Simulation summary

Crystal, Symmetry, Case, experiment, Functional, Result
CuSnF6, R-3, +1% strain applied along the [0001] axis, -, DFT (PBE), density of states N(E) averaged over approximately EF ± 0.2 eV 0.514 states/eV per atom; spin polarization ratio near the Fermi energy -100 %; largest local magnetic moment (spin contribution) 0.756 Bohr magnetons
ordered Si0.5Ge0.5, P-3m1, -, "Si0.5Ge0.5 (alloy, amorphous): optical gap 1.43 eV (film, hydrogenated a-Si,Ge:H, about 50 at.% Ge, magnetron sputtered, Tauc plot)", BLYP, calculated band gap Eg 0.00 eV
WMoS4, -, "sheet, on the lattice of WMoSe4", -, DFT (PBEsol), valence band maximum below the vacuum level 5.64 eV
Th3Tl5, Cmcm, +1% biaxial strain in the (001) plane, -, DFT (PBEsol), density of states N(E) averaged over approximately EF ± 0.4 eV 0.623 states/eV per atom; strain energy Es 2.199 meV per atom; ⟨σ∥⟩ (tension positive) 1.257 GPa
MgGeSi2O7, C2, on the lattice of MgSnSi2O7, -, DFT (PBEsol), calculated minimum direct band gap 2.625 eV
cesium lead tribromide (CsPbBr3), Pm-3m, lattice fixed to that of CsPbI3, -, SCAN, electron band mass 0.29 m_e
Zn4SSe2Te, Fmm2, -, -, Stillinger-Weber (force field), cell volume per atom 23.5 Å³/atom
wurtzite gallium(III) phosphide, -, (0001) in-plane biaxial strain of +0.75%, unstrained GaP (F-43m): volume 20.24 Å³/atom (diffraction), GFN1-xTB (tight binding), cell volume per atom 22.8 Å³/atom